DFT results

Pt2CuAl in P4/mmm / LDA (remark: without LO-TO splitting) / top optical phonon: 273 cm-1
TiNiSi in F-43m / revPBE (remark: without LO-TO splitting) / top optical phonon: 325 cm-1
SnC7 in P-43m / GFN1-xTB (tight binding) (remark: without LO-TO splitting) / top optical phonon: 1262 cm-1
MoS2, sheet, +2.4% biaxial strain in its plane / non-SCC DFTB+LJ (tight binding) (remark: without LO-TO splitting) / top optical phonon: 705 cm-1
ordered HgI0.25Cl1.75 in Pm / LDA (remark: without LO-TO splitting) / top optical phonon: 301 cm-1
TiSi2O6 in C2 / PET-MAD-S 1.6 (machine-learned potential) (remark: without LO-TO splitting) / top optical phonon: 1059 cm-1
ordered Mg2AsBr0.5Cl0.5 in P2/m / GGA-PBE (remark: without LO-TO splitting) / top optical phonon: 332 cm-1
YSc4GaN6 in Cm / SevenNet-0+D3(BJ) (machine-learned potential) (remark: without LO-TO splitting) / top optical phonon: 702 cm-1
L12 HfRh3, under biaxial strain of -3.6% in the (001) plane / rev-vdW-DF2 (remark: without LO-TO splitting) / top optical phonon: 230 cm-1
alpha-TiNBr in Pmmn, under biaxial strain of -1.5% in the (001) plane / PET-OMAD-S+D3(BJ) (machine-learned potential) (remark: without LO-TO splitting) / top optical phonon: 683 cm-1
AlTaO4 in Cmmm / r²SCAN (remark: without LO-TO splitting) / top optical phonon: 862 cm-1
TiTaAl6 in P4/mmm / PET-OMat-S (machine-learned potential) (remark: without LO-TO splitting) / top optical phonon: 351 cm-1
GeSiO4 in Cmmm / PET-OMat-S (machine-learned potential) (remark: without LO-TO splitting) / top optical phonon: 839 cm-1
BiSbSeTe2 in R3m / LDA (remark: without LO-TO splitting) / top optical phonon: 172 cm-1
ordered GaAs0.5Sb0.5 in Pmn21 / GGA-PBEsol (remark: without LO-TO splitting) / top optical phonon: 254 cm-1
Cu4In3ScO8 in P2/m / GGA-PBEsol (remark: without LO-TO splitting) / top optical phonon: 719 cm-1
LaH2 in Fm-3m, in the LuH2 lattice / PET-MAD-S 1.6 (machine-learned potential) (remark: without LO-TO splitting) / top optical phonon: 1413 cm-1
LiAlSe2 in R3m / PBE+D3(BJ) (remark: without LO-TO splitting) / top optical phonon: 467 cm-1
NaLaHf2O6 in P4/mmm / SevenNet-l3i5 (machine-learned potential) (remark: without LO-TO splitting) / top optical phonon: 759 cm-1
MoN in P63mc, at 8 GPa / CHGNet 0.3.0 (machine-learned potential) (remark: without LO-TO splitting) / top optical phonon: 602 cm-1
Ni2GeO4F2 in Pnma / CHGNet 0.3.0 (machine-learned potential) (remark: without LO-TO splitting) / top optical phonon: 605 cm-1
Ca2SbCl in P3m1 / PET-OMat-S (machine-learned potential) (remark: without LO-TO splitting) / top optical phonon: 230 cm-1
InSe in R3m / PBE+D3 (remark: without LO-TO splitting) / top optical phonon: 220 cm-1; vs experimental value: highest zone-centre phonon = 227 cm⁻¹ (gamma (layered), Raman)
VNi4Si10 in R-3m / SevenNet-0 (machine-learned potential) (remark: without LO-TO splitting) / top optical phonon: 346 cm-1
alpha-GaN / GGA-PBEsol (remark: without LO-TO splitting) / top optical phonon: 680 cm-1; vs experimental value: highest zone-centre phonon = 692 cm⁻¹ (300 K, inelastic x-ray scattering)
LaB6 in Pm-3m, in the EuB6 lattice / PET-OMat-S (machine-learned potential) (remark: without LO-TO splitting) / top optical phonon: 1258 cm-1; vs experimental value: unstrained LaB6 (Pm-3m): highest zone-centre phonon = 1258 cm⁻¹ (A1g, highest Raman-active mode, Raman scattering)
ordered Sn0.25Si0.75 in P-4m2 / PET-OMat-S (machine-learned potential) (remark: without LO-TO splitting) / top optical phonon: 446 cm-1
BAlAsBi in P3m1, in the BAlAsSb lattice / GGA-PBEsol (remark: without LO-TO splitting) / top optical phonon: 488 cm-1
InSc3O6 in Cm / MACE-MPA-0 (machine-learned potential) (remark: without LO-TO splitting) / top optical phonon: 630 cm-1
ordered Sn0.3Ge0.3Si0.4 in Imm2 / GFN1-xTB (tight binding) (remark: without LO-TO splitting) / top optical phonon: 439 cm-1
Ba2ZrSnS6 in P4/mmm / MACE-MPA-0 (machine-learned potential) (remark: without LO-TO splitting) / top optical phonon: 338 cm-1
Sc3AlO6 in Pm / SevenNet-l3i5 (machine-learned potential) (remark: without LO-TO splitting) / top optical phonon: 718 cm-1